First-principles data

Within SevenNet-0 (machine-learned potential), Li2GeS3 in Cc, no. 9 is found to have a volume of 21 Å³ per atom.
BAlNSb in Pmm2, no. 25 (at 6 GPa) was studied in PBEsol, where its volume equals 14 Å³ per atom.
Within PBE+U, MgEu5Sb3 in P6_3/mcm, no. 193 is found to have a volume of 33 Å³ per atom.
polar orthorhombic ZrO2 (uniaxial [010] strain of +3%) was studied in PBE, where its volume equals 12 Å³ per atom. Experimentally, unstrained ZrO2 (Pca21) has a volume of 11.28 Å³/atom (diffraction).
TaNbMo2S8 in Pm, no. 6 (uniaxial [010] strain of -1.2%) was studied in GFN1-xTB (tight binding), where its volume equals 16 Å³ per atom.
Within SevenNet-l3i5 (machine-learned potential), Sb2PAs in R3m, no. 160 is found to have a volume of 31 Å³ per atom.
Within PBEsol, AgIn in P3m1, no. 156 is found to have a volume of 20 Å³ per atom.
Within LDA, TiRe in Cmmm, no. 65 is found to have a volume of 14 Å³ per atom. As measured, TiRe (Pm-3m) has a volume of 15.16 Å³/atom (diffraction).
Within SevenNet-l3i5 (machine-learned potential), Ca2BiTaO6 in P2_1/c, no. 14 (at 4 GPa) is found to have a volume of 14 Å³ per atom.
Si5GeN8 in Cc (-2.4% uniaxial strain along [100]) was studied in PBEsol, where its volume equals 11 Å³ per atom.
Within PBEsol, NaSi2N3 in Cmc2_1, no. 36 (uniaxial [010] strain of -1.6%) is found to have a volume of 11 Å³ per atom. In the lab, unstrained NaSi2N3 (Cmc21) shows a volume of 10.59 Å³/atom (293 K, diffraction).
Within MACE-MPA-0 (machine-learned potential), Gd3CeO4 in Amm2, no. 38 (at 15 GPa) is found to have a volume of 17 Å³ per atom.
LaMnO3 in Pnma was studied in PBE+U, where its volume equals 13 Å³ per atom. In experiments on LaMnO3 (Pnma), the volume is 12.24 Å³/atom (298 K, diffraction).
Within EAM (force field), WCu in R-3m, no. 166 is found to have a volume of 15 Å³ per atom.
Within PBE, CoSi2 in I4/mmm, no. 139 is found to have a volume of 12 Å³ per atom. In the lab, CoSi2 (Fm-3m) shows a volume of 12.87 Å³/atom (diffraction).
Within rigid-ion Morse (force field), orthorhombic perovskite ScAlO3 ((001) plane strained biaxially by +1.2%) is found to have a volume of 10 Å³ per atom. When unstrained ScAlO3 (Pnma) is measured, the volume is 9.30 Å³/atom (diffraction).